First-principles data

## CuMnO2 [C2/m]
r2SCANh results
V/N: 11.4 A^3/atom
measured: volume 11.38 Å³/atom (diffraction)